CdGeN2 in P3m1; PET-OMat-S (machine-learned potential) (remark: without LO-TO splitting); highest-frequency Γ mode without LO–TO splitting: 794 cm-1
FeCoPt2 in Pmmm; EAM (force field) (remark: without LO-TO splitting); highest-frequency Γ mode without LO–TO splitting: 240 cm-1
PtNiGeSi in P2$_1$/m; PET-OMat-S (machine-learned potential) (remark: without LO-TO splitting); highest-frequency Γ mode without LO–TO splitting: 347 cm-1
PbAsO$_3$ in Fm$\bar{3}$m, at a pressure of 8 GPa; DFT-PBEsol (remark: without LO-TO splitting); highest-frequency Γ mode without LO–TO splitting: 634 cm-1
ordered Ta$_{0.5}$Nb$_{0.5}$Ru in P4/mmm, -3.6% equibiaxial strain in (001); PET-OMat-S (machine-learned potential) (remark: without LO-TO splitting); highest-frequency Γ mode without LO–TO splitting: 198 cm-1
NbP in I4$_1$md, (100)-plane biaxial strain: -4.5%, cell clamped out of plane; PET-MAD-S 1.6+D3(BJ) (machine-learned potential) (remark: without LO-TO splitting); highest-frequency Γ mode without LO–TO splitting: 448 cm-1; vs measured: unstrained NbP (I41md): highest zone-centre phonon 391 cm⁻¹ (single crystal, Raman at room temperature)
ordered In$_{0.5}$Ga$_{0.5}$N in P3m1; PET-MAD-S 1.6 (machine-learned potential) (remark: without LO-TO splitting); highest-frequency Γ mode without LO–TO splitting: 660 cm-1
LaLuO3 in P3m1; SevenNet-l3i5+D3(BJ) (machine-learned potential) (remark: without LO-TO splitting); highest-frequency Γ mode without LO–TO splitting: 517 cm-1
ordered Hf$_{0.25}$Zr$_{0.75}$Se$_2$ in P$\bar{4}$3m; DFT-PBEsol (remark: without LO-TO splitting); highest-frequency Γ mode without LO–TO splitting: 229 cm-1
LiBiGe$_2$O$_6$ in P4/mmm, at a pressure of 6 GPa; DFT-r2SCAN (remark: without LO-TO splitting); highest-frequency Γ mode without LO–TO splitting: 930 cm-1
Sb4S4BrI3 in Pm; PET-OMat-S+D3(BJ) (machine-learned potential) (remark: without LO-TO splitting); highest-frequency Γ mode without LO–TO splitting: 313 cm-1
BaSO$_4$ in Cmcm; SevenNet-0 (machine-learned potential) (remark: without LO-TO splitting); highest-frequency Γ mode without LO–TO splitting: 1038 cm-1; vs measured: BaSO4 (Pnma): highest zone-centre phonon 1167 cm⁻¹ (Raman)
ordered W$_{0.5}$Mo$_{0.5}$SSe in Pm, -4.5% equibiaxial strain in (001); PBE+D3(BJ) (remark: without LO-TO splitting); highest-frequency Γ mode without LO–TO splitting: 446 cm-1
corundum-type In2O3 in R-3c, +4.5% shear strain between [1-100] and [0001]; DFT-r2SCAN (remark: without LO-TO splitting); highest-frequency Γ mode without LO–TO splitting: 619 cm-1; vs measured: In2O3 (R-3c): highest zone-centre phonon 590 cm⁻¹ (the highest Raman-active mode, of Eg symmetry, at room temperature, by Raman scattering, on a powder)
TiNbCSi in R3m; PET-OMAD-S (machine-learned potential) (remark: without LO-TO splitting); highest-frequency Γ mode without LO–TO splitting: 666 cm-1
HfNI, nanosheet; DFT-PBEsol (remark: without LO-TO splitting); highest-frequency Γ mode without LO–TO splitting: 642 cm-1
NiRu in P4/mmm, with the lattice vectors of NiFe; DFT-r2SCAN (remark: without LO-TO splitting); highest-frequency Γ mode without LO–TO splitting: 295 cm-1
Co$_2$RuSi in Fm$\bar{3}$m, with the lattice vectors of Co$_2$MnSi; DFT (LDA) (remark: without LO-TO splitting); highest-frequency Γ mode without LO–TO splitting: 318 cm-1
MgBi in P-6m2, +2% biaxial strain in the (0001) plane; PET-OMAD-S (machine-learned potential) (remark: without LO-TO splitting); highest-frequency Γ mode without LO–TO splitting: 203 cm-1
B1 PbS; DFT (LDA) (remark: without LO-TO splitting); highest-frequency Γ mode without LO–TO splitting: 67 cm-1; vs measured: highest zone-centre phonon 65.04 cm⁻¹ (300 K, zone-centre TO phonon)
TiWSi$_4$ in Amm2; PET-MAD-S 1.6 (machine-learned potential) (remark: without LO-TO splitting); highest-frequency Γ mode without LO–TO splitting: 435 cm-1
ordered Al$_{0.75}$In$_{0.25}$ in I4/mmm; PBE+D3(BJ) (remark: without LO-TO splitting); highest-frequency Γ mode without LO–TO splitting: 263 cm-1
Fe7Pt in Im-3m; EAM (force field) (remark: without LO-TO splitting); highest-frequency Γ mode without LO–TO splitting: 328 cm-1
ε-InSe in P-6m2; r2SCAN+rVV10 (remark: without LO-TO splitting); highest-frequency Γ mode without LO–TO splitting: 228 cm-1; vs measured: highest zone-centre phonon 226 cm⁻¹ (Raman scattering)